DFT results

Formula  Space group  Case  Theory  Remark  Cell volume per atom [Å³ per atom]  experiment
TiPdS2  R-3m  -  SOGGA  -  16.8  -
Hf4TaW3Si4  I-42m  -0.75% biaxial strain in the (001) plane  r²SCAN  -  16.8  -
cubic SnTe  -  +1% biaxial strain in the (111) plane  r²SCAN  -  32.7  unstrained SnTe (Fm-3m): volume 31.11 Å³/atom (diffraction)
Li2YScS4  P2/m  -  BLYP  -  20.2  -
In2GaAl2As5  I-4m2  -  SevenNet-l3i5 (machine-learned potential)  -  26.0  -
ZnIn2SiP4  I-42m  -  GGA-PBEsol  -  21.9  -
TiMo3  Immm  -  r²SCAN  -  15.6  -
Au3BiTe4  C2/m  -  GGA-PBEsol  -  26.3  -
NbCo2Pt  Fm-3m  -  LAK  -  14.6  -
Ta2RhNiCu2Al2  P-4m2  -  GGA-PBEsol  -  13.8  -
Al2AsSb  P-4m2  -1.5% uniaxial strain along [110]  GAM  -  27.2  -
Ag5Pd  R32  -  r²SCAN  -  16.8  -
TiNbAl  P6_3/mmc  -  HSE  -  16.5  -
Na2MnSnI6  R3  -  HSE  -  37.8  -
SrAlF6  Fm-3m  -  SevenNet-l3i5 (machine-learned potential)  -  18.9  -
BaZnAuGa2  Imm2  -  PET-OMat-S (machine-learned potential)  -  23.3  -
Be4SiC3N8  C2  -  r²SCAN  -  9.9  -
In2Ga2AlSb5  R3m  -  GGA-PBEsol  -  31.1  -
FeIr7  Fm-3m  at 10 GPa  HSE  not the ground state  13.6  -
high-pressure clinoenstatite (MgSiO3)  C2/c  at 4 GPa  r²SCAN  -  9.8  MgSiO3 (Pbca) at ambient pressure: volume 10.40 Å³/atom (diffraction)
RuCu3Ni2  P3m1  -  HSE  doubtful  12.3  -
TlGaSSe  P6_3mc  -  SCAN+rVV10  -  25.6  -
Cs2SrMnI6  Fm-3m  -  r²SCAN  -  45.7  -
Co2PtPdSi2  P4mm  -  HSE  -  12.4  -